Calculated properties

[MS1] CrWB₂ (space group #109): computed E_g = 0.0 eV
[r2SCAN] Sc₂NS (space group #194), (112̄0)-oriented surface, 6.6-Å-thick slab: computed E_g = 0.0 eV
[HSE06] fluorite NpO₂: computed E_g = 2.5 eV; vs lab value: NpO2 (Fm-3m): band gap 2.85 eV (film, 295 K, optical absorption)
[optB88-vdW] ZnZr₂Mg₂, thin film exposing the (001) face, approximately 10 Å thick, indexed in the ordered unit cell, with Cd on the outermost Mg sites: computed E_g = 0.0 eV
[PBEsol] AlPtW₃Nb₃ (space group #146): computed E_g = 0.0 eV
[rMS-RPBEl] ZnPtSrBa (space group #160), (112̄0)-oriented surface, 4.4-Å-thick slab: computed E_g = 0.0 eV
[PBEsol+SOC] AgAu₂Mn (space group #119): computed E_g = 0.0 eV
[HSEsol] AlMoHf₆ (space group #139), (100)-oriented surface, 9.0-Å-thick slab: computed E_g = 0.0 eV
[mBEEF] CrB-type YGe, (110)-oriented surface, 15.8-Å-thick slab: computed E_g = 0.0 eV; vs lab value: bulk YGe (Cmcm): band gap 0 eV (metallic, no gap)
[HSE06] Ru₄VGe₃ (space group #139), (100)-oriented surface, 10.6-Å-thick slab: computed E_g = 0.0 eV
[PBEsol] ZnMn₂C (space group #166), (112̄0)-oriented surface, 8.4-Å-thick slab: computed E_g = 0.0 eV
[HSE06] Sc₄CNO₂ (space group #139), (100)-oriented surface, 4.5-Å-thick slab: computed E_g = 0.0 eV
[r2SCAN] AlZnPS, thin film exposing the (112̄0) face, film thickness ~13 Å, plane indexed on the ordered lattice: computed E_g = 2.2 eV
[HSE06] K₃F₂Br (space group #71): computed E_g = 5.8 eV
[HSE06] Fe₂CaSi₂ (space group #139): computed E_g = 0.0 eV
[r2SCAN-L] CoNi3Cu3 (space group Cm): computed E_g = 0.0 eV
[HISS] Ga₃InN₃As (space group #8), (010)-oriented surface, 3.5-Å-thick slab: computed E_g = 3.4 eV
[HSE06] Ta5Cu4Ge4 (space group I4/m), (101) surface, 6.9 Å film: computed E_g = 0.0 eV
[HSE06] Ni₂Pd₄Ge₂Si (space group #38): computed E_g = 0.0 eV
[PBEsol] IrRuLa₄ (space group #65), (010)-oriented surface, 14.2-Å-thick slab: computed E_g = 0.0 eV
[HSE06] LiCsTeBr₂Cl₄ (space group #5): computed E_g = 3.6 eV
[BLYP+D3] In₂Se₅ (space group #87), (100)-oriented surface, 10.9-Å-thick slab: computed E_g = 1.2 eV
[vdW-DF-C09] Rh₂Cr (space group #139), (001)-oriented surface, 11.0-Å-thick slab: computed E_g = 0.0 eV
[LDA] RhTa (space group #123), (101)-oriented surface, 4.6-Å-thick slab: computed E_g = 0.0 eV; vs lab value: bulk RhTa (phase not stated): band gap 0 eV (a metal, no gap)
[HSE06] TaZrBa₂O₆ (space group #225): computed E_g = 0.0 eV
[HSE06] Mg2GeSe4 (space group I-42m), (101) surface, 10.5 Å film: computed E_g = 2.9 eV; vs lab value: bulk Mg2GeSe4 (orthorhombic, Pnma): band gap 2.02 eV (single crystal)
[HSE06] AgSr₂ (space group #12): computed E_g = 0.0 eV
[HSE06] SnOsVLi (space group #216): computed E_g = 0.8 eV
[r2SCAN+SOC] PdMoHf₄ (space group #123): computed E_g = 0.0 eV
[HSE06] Ni₇Co₂, thin film exposing the (112̄0) face, approx. thickness: 8 Å, orientation: {211} (parent cubic basis): computed E_g = 0.0 eV
[HSE06] In₄Pt₂Rh (space group #12): computed E_g = 0.0 eV
[r2SCANh] In₃BiS₆ (space group #11): computed E_g = 2.5 eV